{"formula": "Gd3V2B10", "sg": "No. 191", "xc": "DFT-PBE", "volume [Å³/atom]": 10.3}
{"formula": "Ca2Co3Fe2O10", "sg": "P1", "xc": "PBE+U", "ρ [g/cm3]": 4.42}
{"formula": "CsMgF3", "sg": "No. 194", "xc": "r²SCAN0", "volume [Å³/atom]": 17.5}
{"formula": "CaAu2Si2", "sg": "No. 139", "xc": "DFT (r2SCAN)", "net magnetization [μB per atom]": 0.00}
{"formula": "Au2V2F15", "sg": "P-1", "xc": "r²SCAN+U", "remark": "the magnetic order is undecided", "net magnetization [μB per atom]": 0.00}
{"formula": "(111) YPb3 surface", "sg": "No. 221", "xc": "DFT (r2SCAN)", "surface energy γ [J/m2]": 0.41}
{"formula": "PtInI7", "sg": "No. 2", "xc": "r²SCAN+rVV10", "formation energy from the elements [eV/atom]": -0.31}
{"formula": "CaPdAs", "sg": "No. 194", "xc": "DFT (r2SCAN)", "elastic shear modulus [GPa]": 30, "Young's modulus [GPa]": 79}
{"formula": "Li2NiO2", "sg": "No. 164", "xc": "DFT (r2SCAN)", "elastic shear modulus [GPa]": 81, "Young's modulus [GPa]": 202}
{"formula": "Na2GeTeO6", "sg": "R3", "xc": "hybrid DFT (HSE06)", "calculated band gap [eV]": 4.94}
{"formula": "TlAlF6", "sg": "No. 163", "xc": "PBE0", "calculated band gap [eV]": 6.10}
{"formula": "LiMgAlH6", "sg": "No. 150", "xc": "an optimally tuned hybrid (PBE-based)", "min. direct gap minus Eg (optimally tuned hybrid DFT) [eV]": 0.23, "tuned short-range Fock exchange fraction α [%]": 44.5, "WF spread Ω for the orbital used to tune the hybrid [Å²]": 1.17}
{"formula": "Eu4PBr5", "sg": "No. 12", "xc": "r²SCAN+rVV10", "remark": "the magnetic order is undecided", "net magnetization [μB per atom]": 2.80}
{"formula": "MnF3", "sg": "No. 14", "xc": "r²SCAN+U", "volume [Å³/atom]": 13.1, "experiment": "MnF3 (C2/c): volume 12.55 Å³/atom (diffraction)"}
{"formula": "LaMgCo4", "sg": "P63mc", "xc": "DFT (r2SCAN)", "formation energy from the elements [eV/atom]": 0.09}
{"formula": "GdTaRu2", "sg": "No. 225", "xc": "DFT (r2SCAN)", "formation energy from the elements [eV/atom]": -0.27}
{"formula": "In3BrCl2", "sg": "Cmcm", "xc": "r²SCAN+rVV10", "volume [Å³/atom]": 29.1}
{"formula": "Bi2Te3", "sg": "No. 164", "xc": "r²SCAN+rVV10", "volume [Å³/atom]": 35.8, "experiment": "Bi2Te3 (R-3m): volume 33.95 Å³/atom (diffraction)"}
{"formula": "CsFeSnS3", "sg": "No. 63", "xc": "r²SCAN+rVV10", "formation energy from the elements [eV/atom]": -0.79}
{"formula": "NbVSe4", "sg": "No. 187", "xc": "DFT (r2SCAN)", "net magnetization [μB per atom]": 0.32}
{"formula": "GeP2", "sg": "P-421m", "xc": "DFT (r2SCAN)", "calculated band gap [eV]": 1.31}
{"formula": "AuHg3As2Cl", "sg": "No. 166", "xc": "r²SCAN+rVV10", "ρ [g/cm3]": 9.08, "E_hull (compound itself excluded from the hull) [meV atom⁻¹]": 92, "cohesive energy per atom [eV/atom]": 2.07}
{"formula": "Cs2EuSiTe4", "sg": "I-42m", "xc": "DFT-PBE", "ρ [g/cm3]": 4.64, "E_hull (compound itself excluded from the hull) [meV atom⁻¹]": 85, "cohesive energy per atom [eV/atom]": 3.07}
{"formula": "K2Ti2O3S2", "sg": "No. 12", "xc": "r²SCAN+rVV10", "elastic shear modulus [GPa]": 29, "Young's modulus [GPa]": 74}
{"formula": "Mg2CdF6", "sg": "R-3", "xc": "r²SCAN+rVV10", "bulk elastic modulus [GPa]": 42}
{"formula": "Ac2MgZn3Ge4", "sg": "P-4m2", "xc": "r²SCAN+rVV10", "net magnetization [μB per atom]": 0.00}
{"formula": "layered alpha-LiAlO2", "xc": "PBE0", "calculated band gap [eV]": 9.23}
{"formula": "NbCo2Zn", "sg": "No. 139", "xc": "DFT (r2SCAN)", "ρ [g/cm3]": 8.83, "E_hull (compound itself excluded from the hull) [meV atom⁻¹]": -63, "cohesive energy per atom [eV/atom]": 4.52, "N(EF) [per eV per atom]": 0.30}
{"formula": "TlBiCdTe3", "sg": "No. 63", "xc": "r²SCAN+rVV10", "formation energy from the elements [eV/atom]": -0.37}
{"formula": "K3BiO4", "sg": "No. 121", "xc": "DFT-PBE", "net magnetization [μB per atom]": 0.00}
{"formula": "NaLuHf2O6", "sg": "No. 26", "xc": "r²SCAN+rVV10", "volume [Å³/atom]": 12.2}
{"formula": "MoCr3Si8", "sg": "No. 123", "xc": "DFT (r2SCAN)", "formation energy from the elements [eV/atom]": -0.29}